DFT results

## Cu2P2S7 (space group C2/m)
MACE-MPA-0 (machine-learned potential) results
remark: doubtful: it relaxed to a cell whose proportions differ from the given one's by over 8%
shear modulus (VRH average): 14.13 GPa
Young's modulus (Voigt–Reuss–Hill average): 36.49 GPa

## Co$_2$Pd$_2$SiGe (space group Pm)
PET-OMat-S (machine-learned potential) results
shear modulus (VRH average): 50.90 GPa
Young's modulus (Voigt–Reuss–Hill average): 138.4 GPa
Poisson's ratio (Voigt–Reuss–Hill average): 0.359
longitudinal acoustic velocity (polycrystalline average): 5.050 km/s
transverse acoustic velocity v$_T$ in polycrystalline form: 2.366 km/s
θ$_D$^el: 336.1 K

## SrLa$_2$HfO$_6$ (space group P2$_1$/c)
MACE-MPA-0 (machine-learned potential) results
shear modulus (VRH average): 52.15 GPa
Young's modulus (Voigt–Reuss–Hill average): 134.3 GPa
Poisson's ratio (Voigt–Reuss–Hill average): 0.288
longitudinal acoustic velocity (polycrystalline average): 5.069 km/s
transverse acoustic velocity v$_T$ in polycrystalline form: 2.766 km/s
θ$_D$^el: 367.7 K

## MgHg2ZnSe4 (space group I-42m)
SevenNet-l3i5 (machine-learned potential) results
shear modulus (VRH average): 15.07 GPa
Young's modulus (Voigt–Reuss–Hill average): 40.65 GPa
Γ-point frequency of the computational cell's topmost phonon branch: 276.9 1/cm
total energy with respect to the Pmm2-ordered phase: 6.756 meV/atom
Poisson's ratio (Voigt–Reuss–Hill average): 0.349
longitudinal acoustic velocity (polycrystalline average): 3.301 km/s

## RbF (space group F-43m)
PBEsol results
shear modulus (VRH average): 3.01 GPa
Young's modulus (Voigt–Reuss–Hill average): 8.59 GPa
energy difference ΔE vs. the rock salt (B1) structure: 88.28 meV/atom
Poisson's ratio (Voigt–Reuss–Hill average): 0.427
measured: RbF (Fm-3m): shear modulus 12.7 GPa, Poisson's ratio 0.276 (298.15 K); RbF (NaCl structure, Fm-3m): Young's modulus 33.35 GPa (polycrystal, 298 K, Voigt-Reuss-Hill average of single-crystal constants, from single-crystal elastic constants)

## Cd$_3$ZnSe$_2$Te$_2$ (space group P3m1)
PBE results
shear modulus (VRH average): 13.67 GPa
Young's modulus (Voigt–Reuss–Hill average): 36.79 GPa
second-order elastic constant C$_{11}$: 56.13 GPa
second-order elastic constant C$_{12}$: 31.75 GPa
second-order elastic constant C$_{13}$: 27.41 GPa
second-order elastic constant C$_{33}$: 74.26 GPa

## 2H-stannic sulfide (space group P$\bar{3}$m1)
PBE+D3(BJ) results
shear modulus (VRH average): 22.95 GPa
Young's modulus (Voigt–Reuss–Hill average): 56.61 GPa
second-order elastic constant C$_{11}$: 125.9 GPa
second-order elastic constant C$_{12}$: 32.68 GPa
second-order elastic constant C$_{13}$: 13.48 GPa

## YSc$_2$InN$_4$ (space group Cccm)
PET-OMAD-S (machine-learned potential) results
shear modulus (VRH average): 118.1 GPa
Young's modulus (Voigt–Reuss–Hill average): 290.9 GPa
Γ-point frequency of the computational cell's topmost phonon branch: 609.2 1/cm
total energy with respect to the I$\bar{4}$m2-ordered phase: -8.574 meV/atom

## Pt3CoGe2Si2 (space group Pm)
PET-OMat-S (machine-learned potential) results
shear modulus (VRH average): 61.33 GPa
Young's modulus (Voigt–Reuss–Hill average): 163.6 GPa
Poisson's ratio (Voigt–Reuss–Hill average): 0.333
longitudinal acoustic velocity (polycrystalline average): 4.597 km/s
transverse acoustic velocity v$_T$ in polycrystalline form: 2.299 km/s
θ$_D$^el: 310.5 K

## Ga$_5$P$_4$Sb (space group I$\bar{4}$)
GFN1-xTB (tight binding) results
shear modulus (VRH average): 34.97 GPa
Young's modulus (Voigt–Reuss–Hill average): 89.34 GPa
second-order elastic constant C$_{11}$: 106.0 GPa
second-order elastic constant C$_{12}$: 43.40 GPa
second-order elastic constant C$_{13}$: 50.75 GPa
second-order elastic constant C$_{33}$: 99.87 GPa

## MgCdGa$_4$O$_8$ (space group F$\bar{4}$3m)
GFN1-xTB (tight binding) results
shear modulus (VRH average): 31.13 GPa
Young's modulus (Voigt–Reuss–Hill average): 83.93 GPa
second-order elastic constant C$_{11}$: 114.8 GPa
second-order elastic constant C$_{12}$: 80.85 GPa
second-order elastic constant C$_{44}$: 46.66 GPa
Poisson's ratio (Voigt–Reuss–Hill average): 0.348

## Zr2CIn MAX phase (space group P63/mmc)
SevenNet-0 (machine-learned potential) results
shear modulus (VRH average): 40.99 GPa
Young's modulus (Voigt–Reuss–Hill average): 110.3 GPa
second-order elastic constant C$_{11}$: 172.2 GPa
second-order elastic constant C$_{12}$: 88.25 GPa
second-order elastic constant C$_{13}$: 95.11 GPa
second-order elastic constant C$_{33}$: 175.1 GPa

## zinc-blende mercury monoxide
PW91 results
shear modulus (VRH average): 5.80 GPa
Young's modulus (Voigt–Reuss–Hill average): 16.99 GPa
second-order elastic constant C$_{11}$: 86.26 GPa
second-order elastic constant C$_{12}$: 80.18 GPa
second-order elastic constant C$_{44}$: 8.92 GPa
Poisson's ratio (Voigt–Reuss–Hill average): 0.466

## Fe$_2$Co$_3$Pt$_3$ (space group Pmmm)
EAM (force field) results
shear modulus (VRH average): 54.59 GPa
Young's modulus (Voigt–Reuss–Hill average): 150.1 GPa

## YLaAl$_2$O$_6$ (space group P2$_1$/c)
SevenNet-l3i5 (machine-learned potential) results
shear modulus (VRH average): 50.86 GPa
Young's modulus (Voigt–Reuss–Hill average): 131.3 GPa
Poisson's ratio (Voigt–Reuss–Hill average): 0.290
longitudinal acoustic velocity (polycrystalline average): 6.080 km/s
transverse acoustic velocity v$_T$ in polycrystalline form: 3.305 km/s
θ$_D$^el: 461.3 K

## cubic BaTiO3 (space group Pm-3m), at 4 GPa, started as Imma
LDA results
shear modulus (VRH average): 137.9 GPa
Young's modulus (Voigt–Reuss–Hill average): 340.9 GPa
second-order elastic constant C$_{11}$: 389.6 GPa
second-order elastic constant C$_{12}$: 128.6 GPa
second-order elastic constant C$_{44}$: 143.0 GPa
relative enthalpy ΔH vs. the Pm$\bar{3}$m polymorph: -0.06 meV/atom
measured: BaTiO3 (P4mm) at ambient pressure: shear modulus 38 GPa (ceramic, 298 K, about 99% dense, ultrasonic); BaTiO3 (cubic, Pm-3m) at ambient pressure: Young's modulus 120 GPa (ceramic, above Tc), C11 214 GPa, C12 140 GPa, C44 108 GPa (single crystal, paraelectric phase)

## Mg3SSeTe (space group No. 156)
PET-OMat-S+D3(BJ) (machine-learned potential) results
shear modulus (VRH average): 12.83 GPa
Young's modulus (Voigt–Reuss–Hill average): 35.22 GPa
second-order elastic constant C$_{11}$: 65.35 GPa
second-order elastic constant C$_{12}$: 39.00 GPa
second-order elastic constant C$_{13}$: 35.14 GPa
second-order elastic constant C$_{33}$: 65.58 GPa

## beta-HgS (space group F-43m), on the lattice of CdS
PBE results
shear modulus (VRH average): 14.07 GPa
Young's modulus (Voigt–Reuss–Hill average): 39.14 GPa
second-order elastic constant C$_{11}$: 69.15 GPa
second-order elastic constant C$_{12}$: 55.15 GPa
second-order elastic constant C$_{44}$: 22.38 GPa
Poisson's ratio (Voigt–Reuss–Hill average): 0.391
measured: unstrained HgS (cubic, F-43m): C11 81.3 GPa; unstrained HgS (β, F-43m): C12 62.2 GPa (300 K), C44 26.4 GPa (300 K)

## In$_2$SSe$_2$ (space group P$\bar{3}$m1)
PET-OMat-S+D3(BJ) (machine-learned potential) results
shear modulus (VRH average): 18.45 GPa
Young's modulus (Voigt–Reuss–Hill average): 47.96 GPa
second-order elastic constant C$_{11}$: 95.43 GPa
second-order elastic constant C$_{12}$: 35.67 GPa
second-order elastic constant C$_{13}$: 18.78 GPa
second-order elastic constant C$_{33}$: 48.28 GPa

## MgZn$_5$O$_6$ (space group Cm)
MACE-MPA-0+D3(BJ) (machine-learned potential) results
shear modulus (VRH average): 39.85 GPa
Young's modulus (Voigt–Reuss–Hill average): 109.1 GPa

## GaAl$_2$Sb$_3$ (space group I$\bar{4}$m2)
PBEsol results
shear modulus (VRH average): 29.52 GPa
Young's modulus (Voigt–Reuss–Hill average): 74.71 GPa
second-order elastic constant C$_{11}$: 97.70 GPa
second-order elastic constant C$_{12}$: 22.16 GPa
second-order elastic constant C$_{13}$: 39.39 GPa

## Sb$_3$GaPAs$_3$ (space group Pmm2)
PET-OMAD-S (machine-learned potential) results
shear modulus (VRH average): 26.76 GPa
Young's modulus (Voigt–Reuss–Hill average): 67.63 GPa

## Fe$_2$Co$_3$Ni$_2$ (space group I4mm)
MEAM (force field) results
shear modulus (VRH average): 75.06 GPa
Young's modulus (Voigt–Reuss–Hill average): 198.9 GPa
second-order elastic constant C$_{11}$: 315.7 GPa
second-order elastic constant C$_{12}$: 96.91 GPa
second-order elastic constant C$_{13}$: 156.7 GPa
second-order elastic constant C$_{33}$: 255.9 GPa

## wurtzite GaAs (space group P63mc), on the lattice of AlAs
PBEsol results
shear modulus (VRH average): 42.36 GPa
Young's modulus (Voigt–Reuss–Hill average): 104.8 GPa
second-order elastic constant C$_{11}$: 128.4 GPa
second-order elastic constant C$_{12}$: 41.77 GPa
second-order elastic constant C$_{13}$: 26.65 GPa
measured: unstrained GaAs (F-43m): shear modulus 46.6 GPa, Young's modulus 117 GPa